Calculated properties

TeO2 (#122), (310) surface plane / r2SCAN+D4 / surface energy 0.44 J/m2
Li2Y2Ge2Mo9O24 (R3m) / r2SCAN+rVV10 / bulk modulus 90 GPa
ZrFeAl4 (#63) / r2SCAN / bulk modulus 112 GPa
TiO2 (#162) / r2SCAN+U / volume 10.2 Å³/atom; vs measured: TiO2 (P42/mnm): volume = 10.41 Å³/atom (diffraction)
spinel CoFe2O4 (Fd-3m) / r2SCAN+U / gain of the lowest order found, collinear or not, over the try's own 0.0 meV per magnetic atom / gain of a non-collinear order with the crystal held 0.0 meV per magnetic atom / gain of a non-collinear order over the lowest collinear one 0.0 meV per magnetic atom / gain of a non-coplanar order over the lowest flat or collinear one 0.0 meV per magnetic atom / lead of the lowest order, collinear or not, over parallel spins 93 meV per magnetic atom / magnetisation with spins free to turn 1.08 T
NbO(PO4) (#119), (001) surface plane / r2SCAN / surface energy 1.00 J/m2
CsLiFeCrV2O9 (#11) / r2SCAN (remark: the magnetic order is undecided) / largest atomic moment 3.57 μB / magnetisation 0.10 T / lead of parallel spins over the best other order -86 meV per magnetic atom
HfNbFe3Al (#160), double counting: fixed, bands: r2scan, kelvin: 600 / r2SCAN+DMFT at 600 K with a fixed double counting / magnetic ions' share of the states at the poorer edge of the gap by DMFT, taken as 0 if there is no gap or a wide band sets it 0.00 %